Mg2NH (Fd-3m, #227) | mBJ | median optical excitation energy: 7.227 eV
Mg2Hf2Ti (I4/mmm, #139), Li_Mg defect, 1 out of 10 | r²SCAN+SOC | DOS within ~0.4 eV of EF: 0.764 states/eV per atom
LaHBr2 (P63/mmc, #194), ultrathin sheet, 3 layers thick | vdW-DF2 | E_vac − E_CBM: 4.04 eV
Hf2Cu3Ga (Fmmm, #69), neutral Ga_Hf defect (next to 10 Cu, 2 Ga and 2 Hf), 36-site supercell | GGA-PBEsol | DOS within ~0.4 eV of EF: 0.615 states/eV per atom
In4GaP5(100) slab (I-4m2, #119), t_film = 6.1 Å | GGA-PBEsol | surface formation energy: 0.76 J m-2
Ti2Mo6CN3 (C2, #5), P_N defect (next to 6 Mo), 1 out of 9 | GGA-PBEsol | energy of substitution: 2.86 eV
wolframite-type magnesium tungsten oxide, Zn_W defect, 1 out of 4 | HSE | calculated largest spacing between adjacent energy levels near the Fermi level: 1.746 eV | calculated energy separation between the highest filled and lowest empty states: 1.539 eV | net μ_spin per cell: 4 μB | maximum local spin moment: 0.858 μB [measured: undoped MgWO4 (P2/c): band gap = 4.95 eV (77 K, excitation threshold of thermally stimulated luminescence)]
BeCu (Pm-3m), Si substituting for Be, 1 in 16 | r²SCAN | DOS within ~0.4 eV of EF: 0.236 states/eV per atom
Sn3PtS3Se5 (P3m1), Zr substituting for Pt, 1 in 4 | rVV10 | energy of substitution: -2.56 eV
ZrTiMo2C4(010) slab (C2/m, #12), t_film = 6.2 Å | HISS (remark: doubtful: it includes the strain energy of another functional's geometry) | surface formation energy: 3.25 J m-2
RbAuTe (P63/mmc, #194), As_Te defect, 1 out of 8 | MACE-MPA-0+D3(BJ) (machine-learned potential) | energy of substitution: 0.94 eV
GeSSe, As_Se defect in a sheet, As doping level: 5.56% | GGA-PBEsol | DOS within ~0.4 eV of EF: 0.254 states/eV per atom
Hf3TiC4 (C2/m, #12), Ta_Ti defect, 1 out of 6 | HSE (remark: doubtful: it includes the strain energy of another functional's geometry) | energy of substitution: -0.29 eV
In4Al3AsSb6 (P1, #1), neutral As_In defect (site 3 of 4), pure-element reservoirs, 28-atom supercell | DFT-LDA (remark: doubtful: it includes the strain energy of another functional's geometry) | energy of formation: 1.40 eV
TaPd2(010) slab (Immm, #71), t_film = 7.7 Å | r²SCAN | mean nearest-neighbour (NN) spacing: 2.715 Å | height difference between the highest and lowest nuclei in the film: 5.763 Å | shortest interatomic distance d_min: 2.681 Å
HfZr3O8 (Cm, #8), neutral Va_Zr defect (site 3 of 3), 36-site supercell | HISS | calculated energy separation between the highest filled and lowest empty states: 2.555 eV | net μ_spin per cell: 4 μB | maximum local spin moment: 0.949 μB